First-principles data

Pt2Cu3Au3 (space group P2/m) (P2/m order with 67% unlike pairs) was studied in optB88-vdW, where its formation energy equals -0.08 eV per atom.
Within r²SCAN, antiperovskite SnCa3O (space group Pm-3m) (external pressure of 0.5 GPa) is found to have a lattice constant a of 4.813 Å, a density of 3.796 g/cm³, a mean distance to the nearest neighbour of 2.606 Å, a shortest distance from Sn to its first shell of neighbours of 3.404 Å, a longest distance from Sn to its first shell of neighbours of 3.404 Å and a change in volume of -0.820 %. Experimentally, SnCa3O (Pm-3m) at ambient pressure has a = 4.827 Å (single crystal, 295 K, single-crystal X-ray diffraction).
trigonal Pb4GeSi7 (space group P3m1) was studied in MACE-MPA-0 (machine-learned potential) (remark: doubtful: it relaxed to a cell whose proportions differ from the given one's by over 8%), where its volume equals 26.7 Å³ per atom.
Within HSE, MnBiAsO5 (space group P-1) is found to have a theoretical band gap of 3.78 eV.
Within HSE, cubic MoTi (space group Fd-3m) is found to have a Poisson's ratio (Hill average) of 0.398, a longitudinal speed of sound in a polycrystal of 5.732 km/s, a transverse speed of sound in a polycrystal of 2.357 km/s and an elastic Debye temperature of 316.8 K.
Within BEEF-vdW, orthorhombic WTe3 (space group Cmcm) is found to have a volume of 27.2 Å³ per atom.
Within r2SCAN-L, orthorhombic Al2Mg3Co6Si (space group Immm) (external pressure of 3 GPa) is found to have a density of states within about 0.4 eV of the Fermi level of 0.487 states/eV per atom.
monoclinic Zn3Cd2Mg3Se8 (space group Cm) (external pressure of 12 GPa) was studied in GGA-PBEsol, where its electron effective mass equals 0.14 electron masses.